Computed values

HSE06 run on ordered GaP₀.₇₅Sb₀.₂₅ (space group No. 121) finished: theoretical energy band gap = 1.6 eV
PBEsol run on IrPt (space group No. 129) finished: theoretical energy band gap = 0.0 eV
PBEsol run on ordered Mg₀.₄Zn₀.₆S₀.₆Se₀.₄ (space group No. 160) finished: theoretical energy band gap = 1.7 eV
HSE06 run on SnGe2Si5 (space group P-42m), +1% uniaxial strain along [001] finished: theoretical energy band gap = 0.8 eV
evGW0@r²SCAN run on aluminum niobate (AlNbO₄) (space group No. 13) finished: theoretical energy band gap = 5.3 eV
BEEF-vdW run on α-AgGaO2 (space group R-3m), +3% uniaxial strain along [1-100] finished: theoretical energy band gap = 0.6 eV; vs lab value: unstrained AgGaO2 (α, R-3m): band gap = 2.4 eV
evGW0@r²SCAN run on calcium titanate-type magnesium aluminate, ε_[001] = -0.5%, uniaxial finished: theoretical energy band gap = 8.7 eV
GW (G0W0@r²SCAN) run on B₃N₂As (space group No. 21), lattice parameters set to B₃N₂P values finished: theoretical energy band gap = 1.6 eV
HSE06 run on ordered Mg₀.₅Zn₀.₅O (space group No. 166), ε_[0001] = +0.8%, uniaxial finished: theoretical energy band gap = 4.0 eV; vs lab value: Mg0.5Zn0.5O (alloy): band gap = 4.5 eV (film, metastable solid solution)
HSE06 run on aluminum nitride (AlN) (space group No. 136), biaxially strained by -1% in the (110) plane finished: theoretical energy band gap = 5.3 eV; vs lab value: unstrained AlN (phase not stated): band gap = 6.2 eV (extrapolated to 0 K, Varshni fit)
DSH run on CdZn2In2O6 (space group R3m), -3% biaxial strain in the (11-20) plane finished: theoretical energy band gap = 2.9 eV
LDA run on PtTe (space group No. 166), +2.4% axial strain along [11̄00] at fixed cross-section finished: theoretical energy band gap = 0.0 eV; vs lab value: unstrained PtTe (R-3m): band gap = 0 eV (a metal, no gap)